First-principles data

* rocksalt magnesium monosulfide [Fm-3m, #225]: PET-OMAD-S (machine-learned potential) volume 17.4 Å³/atom [expt.: volume 17.61 Å³/atom (diffraction)]
* GaAlSb2 [P-4m2], +1.5% biaxial strain in the (001) plane: LDA volume 28.5 Å³/atom
* InGaN2 [P-4m2], +1.2% uniaxial strain along [001]: PBEsol volume 13.3 Å³/atom
* CaSn [Cmcm]: LDA volume 28.1 Å³/atom
* cubic trilithium antimonide [Fm-3m, #225], -0.75% uniaxial strain along [111]: PBEsol volume 17.0 Å³/atom [expt.: unstrained Li3Sb (Fm-3m): volume 17.75 Å³/atom (diffraction)]
* trigonal Hf2NbCN2 [P-3m1, #164]: PET-OMat-S (machine-learned potential) volume 11.7 Å³/atom
* CsCl-type MgPd, -1% biaxial strain in the (001) plane: EAM (force field) volume 18.0 Å³/atom [expt.: unstrained MgPd (Pm-3m): volume 15.19 Å³/atom (diffraction)]
* antiperovskite rubidium auride oxide [Pm-3m, #221]: MACE-MPA-0 (machine-learned potential) volume 34.1 Å³/atom [expt.: volume 33.29 Å³/atom (diffraction)]